DFT results

[r2SCAN] monoclinic SrBiO3 in P21/c, (010) in-plane biaxial strain of +3%: unit-cell edge length a = 6.136 angstrom, b = 5.977 angstrom, c = 10.69 angstrom, density = 7.120 g/cm3, nearest-neighbor distance averaged over all atoms = 2.239 angstrom, shortest bond length from Bi to its first coordination sphere = 2.131 angstrom [expt.: SrBiO3 (P21/c): a = 5.948 Å (diffraction refinement in P21/n, on the paper's own axes)]
[r2SCAN] Ca2RuBiO6 in Fm-3m: largest atomic spin magnetic moment = 2.156 μB
[HSE12s] C10H8Br2Fe in P21, at 1 GPa: calculated band gap = 5.45 eV
[PBEsol] tetragonal KBaTeF in P4/nmm: formation energy = -2.18 eV atom⁻¹
[HSE06] orthorhombic GeS in Pnma, +5.4% shear, axes [100] and [010]: calculated Eg (direct) = 1.691 eV [expt.: unstrained GeS (Pnma): smallest direct gap = 1.6 eV (single crystal, room-temperature absorption)]
[PBEsol] BaAgBi in P63/mmc, +3% biaxial strain in the (11-20) plane, other dimensions held: nearest-neighbor distance averaged over all atoms = 3.147 angstrom, shortest bond length from Ba to its first coordination sphere = 3.695 angstrom, distance from barium to the furthest atom in its first coordination sphere = 3.768 angstrom
[MGGAC] rhombohedral Rb2MoWCl12 in R-3m, (0001) in-plane biaxial strain of +4.5% (remark: doubtful: the average over energy may be far from the value at the Fermi level itself, and can even change the other way): DOS near EF (about ±0.4 eV) = 0.434 states/eV per atom
[r2SCAN] monoclinic Cd3Zn2STe4 in Cm: hole effective mass mh* harmonically averaged over directions = 0.244 m_e
[PBEsol] rhombohedral ScTlSe2 in R-3m: bulk modulus B0 = 50 GPa
[OFR2] cubic RuNi3 in Pm-3m: DOS near EF (about ±0.2 eV) = 1.754 states/eV per atom
[HSE06] cubic Ba4Ga6O12S in I-43m: calculated Eg (direct) = 3.487 eV, median of the energy distribution of optical transitions = 10.12 eV
[r2SCAN+D3(BJ)] orthorhombic CH4N2Se in P21212, at 2 GPa: volume = 10.3 Å^3/atom